Simulation summary

compound & space group & measured & theory & result \\
\hline
monoclinic Zn$_{2}$BO$_{4}$H & P2$_{1}$ & - & r2SCAN & electronic dielectric constant 2.72; lattice contribution to the permittivity ε$_{latt}$ 2.79; refraction index 1.65; n$_{max}$ − n$_{min}$ 0.113; sub-gap reflectivity R 0.060; electronic polarisability 8.17 Å³ per formula unit \\
tetragonal barium tin telluride (Ba$_{3}$SnTe$_{4}$) & P4/mmm & - & HSE06 & electronic dielectric constant 8.74; refraction index 2.96; n$_{max}$ − n$_{min}$ 0.473; sub-gap reflectivity R 0.244; electronic polarisability 55.9 Å³ per formula unit \\
rhombohedral NbSeI & R3m & - & HSE06 & electronic dielectric constant 7.86; refraction index 2.80; n$_{max}$ − n$_{min}$ 0.086; sub-gap reflectivity R 0.225; electronic polarisability 13.2 Å³ per formula unit \\
Ba3CaPdO6 & R-3c & - & HSE06 & electronic dielectric constant 4.50; refraction index 2.12; n$_{max}$ − n$_{min}$ 0.038; sub-gap reflectivity R 0.129; electronic polarisability 22.8 Å³ per formula unit \\
FeCl2·2H2O & C2/m & refractive index 1.605 (at 589 nm, least principal value, optical data) & HSE06 & electronic dielectric constant 2.80; refraction index 1.67; n$_{max}$ − n$_{min}$ 0.106; sub-gap reflectivity R 0.063; electronic polarisability 9.75 Å³ per formula unit \\
orthorhombic PbB$_{5}$O$_{7}$F$_{3}$ & Cmc2$_{1}$ & - & r2SCAN & electronic dielectric constant 2.64; lattice contribution to the permittivity ε$_{latt}$ 5.15; refraction index 1.62; n$_{max}$ − n$_{min}$ 0.135; sub-gap reflectivity R 0.057; electronic polarisability 15.0 Å³ per formula unit \\
monoclinic indium gallium nitride (InGa$_{7}$N$_{8}$) & Cm & - & HSE06 & electronic dielectric constant 5.34; refraction index 2.31; n$_{max}$ − n$_{min}$ 0.033; sub-gap reflectivity R 0.157; electronic polarisability 26.8 Å³ per formula unit \\
monoclinic Gd$_{3}$B$_{2}$O$_{6}$F$_{3}$ & C2/c & - & r²SCAN and HSE06 & electronic dielectric constant 3.12; lattice contribution to the permittivity ε$_{latt}$ 9.70; refraction index 1.77; n$_{max}$ − n$_{min}$ 0.051; sub-gap reflectivity R 0.077; electronic polarisability 16.0 Å³ per formula unit \\
orthorhombic barium digermanate & Cmce & - & HSE06 & electronic dielectric constant 3.60; refraction index 1.90; n$_{max}$ − n$_{min}$ 0.082; sub-gap reflectivity R 0.096; electronic polarisability 10.9 Å³ per formula unit \\
KOH·H2O & P21/c & - & r2SCAN & electronic dielectric constant 2.27; lattice contribution to the permittivity ε$_{latt}$ 4.06; refraction index 1.51; n$_{max}$ − n$_{min}$ 0.043; sub-gap reflectivity R 0.041; electronic polarisability 4.36 Å³ per formula unit \\
monoclinic silver zinc phosphate & P2$_{1}$/c & - & HSE06 & electronic dielectric constant 2.79; refraction index 1.67; n$_{max}$ − n$_{min}$ 0.010; sub-gap reflectivity R 0.063; electronic polarisability 8.75 Å³ per formula unit \\
beta-Ga2O3 & C2/m & electronic permittivity 3.72 (square of refractive index), refractive index 1.93 & HSE06 & electronic dielectric constant 3.59; refraction index 1.89; n$_{max}$ − n$_{min}$ 0.036; sub-gap reflectivity R 0.095; electronic polarisability 5.81 Å³ per formula unit \\